| crystal | symmetry | system | functional | remark | result | experimental value |
|---|---|---|---|---|---|---|
| Na2PdH6 | Fm-3m, cubic | uniaxial strain ε = +1% along [001] | DD-r2SCANH | - | computed Eg (direct) 5.961 eV | - |
| MgCdHg2S4 | Cm | - | HISS | - | computed Eg (direct) 1.870 eV | - |
| Ca4H6BrCl | C2/m, monoclinic | under biaxial strain of +1.5% in the (010) plane | HLE16 | - | computed Eg (direct) 2.245 eV | - |
| ordered AlAs0.75Sb0.25 | P-4m2, tetragonal | - | HSE06 | - | computed Eg (direct) 1.683 eV | - |
| Ag2CdGeSe4 | I-4, tetragonal | - | HSE06 | - | computed Eg (direct) 1.143 eV | - |
| ZrRuBr6 | P31m, trigonal | - | DD-r2SCANH | - | computed Eg (direct) 3.538 eV | - |
| SiTiN2O | I4mm | - | HSE06 | - | computed Eg (direct) 3.467 eV | - |
| MgAs2O6 | C2/m | on the lattice of MgV2O6 | PBEsol | - | computed Eg (direct) 2.091 eV | - |
| KSbS2 | C2/c, monoclinic | uniaxial strain ε = +0.75% along [010] | HSE06 | - | computed Eg (direct) 2.340 eV | unstrained KSbS2 (C2/c): band gap = 1.67 eV (polycrystal, 300 K, database entry flagged as not calculated) |
| Ba3SrGe2Te8 | Pm, monoclinic | - | PBEsol | - | computed Eg (direct) 0.429 eV | - |
| ordered In0.5Ga0.5N | R-3m, rhombohedral | - | PBEsol | - | computed Eg (direct) 0.609 eV | In0.5Ga0.5N (alloy, wurtzite, P63mc): band gap = 1.75 eV (film, 295 K, optical absorption) |
| BaMg2N2 | P-3m1, trigonal | 6 GPa | HSE06 | - | computed Eg (direct) 2.224 eV | - |
| zinc-blende AlP | - | under biaxial strain of -3% in the (111) plane | HSE06 | - | computed Eg (direct) 4.097 eV | unstrained AlP (F-43m): smallest direct gap = 3.62 eV (experimental value from Madelung's handbook) |
| ordered ZnS0.75Se0.25 | Pmm2, orthorhombic | - | HISS | - | computed Eg (direct) 3.461 eV | - |
| In2AlPSb2 | I-4m2, tetragonal | lattice fixed to that of In2AlAsSb2 | LDA | doubtful: the gap is so narrow that the bands may be crossed or inverted | computed Eg (direct) 0.114 eV | - |
| Ge2SnS2Te | P3m1 | - | HSEsol+SOC | - | computed Eg (direct) 0.480 eV | - |
| HfZrPtSe6 | P3m1, trigonal | - | rev-vdW-DF2 | doubtful: the gap is so narrow that the bands may be crossed or inverted | computed Eg (direct) 0.860 eV | - |
| K2AcYSe4 | P2/m, monoclinic | - | AM05+SOC | - | computed Eg (direct) 1.981 eV | - |
| MgAg2TiSe4 | I-4 | +0.75% shear strain between [110] and [001] | HSE06 | - | computed Eg (direct) 2.383 eV | - |
| CdSiN2 | I-42d, tetragonal | - | HSE06 | - | computed Eg (direct) 3.590 eV | - |
| ZrO2 | C2/m, monoclinic | - | r2SCAN+rVV10+SOC | - | computed Eg (direct) 4.986 eV | ZrO2 (monoclinic, P21/c): smallest direct gap = 5.3 eV (electron energy loss spectroscopy) |
| CaCu2Se2 | P-3m1, trigonal | - | HSE06 | - | computed Eg (direct) 1.828 eV; mh* (harmonic average over directions) 0.335 m0 | - |
| LiCaAs | P6_3/mmc, hexagonal | lattice fixed to that of LiSrAs | QSGW | - | computed Eg (direct) 2.243 eV | - |
| Ge3Si | P-4m2 | at 8 GPa | GFN1-xTB (tight binding) | doubtful: the gap is so narrow that the bands may be crossed or inverted | computed Eg (direct) 0.225 eV | - |
| YInS2 | R-3m | on the lattice of YInSe2 | SOGGA | - | computed Eg (direct) 2.014 eV | - |
| CaO2 | C2/c, monoclinic | - | PBE0-1/3 | - | computed Eg (direct) 6.993 eV | - |
| YSF | Pnma, orthorhombic | - | DD-r2SCANH | - | computed Eg (direct) 4.810 eV | - |
| CuC2N3 | Cmcm | - | HSE06+D3 | - | computed Eg (direct) 4.137 eV | - |
| ordered Hf0.75Ti0.25O2 | C2/m, monoclinic | under biaxial strain of -1.6% in the (001) plane | vdW-DF | - | computed Eg (direct) 2.450 eV | - |
| GaAl2B2N5 | Cm | +3.6% shear strain between [001] and [010] | HSE06 | - | computed Eg (direct) 4.309 eV; energy difference ΔE with respect to the unstrained lattice 6.508 meV/atom; shear stress 6.700 GPa | - |
| α-quartz SiO2 | P3221 | - | MGGAC | - | computed Eg (direct) 7.279 eV | SiO2 (P42/mnm): optical gap = 8.75 eV (single crystal, 290 K, optical absorption threshold) |
| GeO2 | Ama2, orthorhombic | - | SOGGA | - | computed Eg (direct) 3.854 eV | GeO2 (rutile, P42/mnm): optical gap = 5.35 eV (direct-allowed transition) |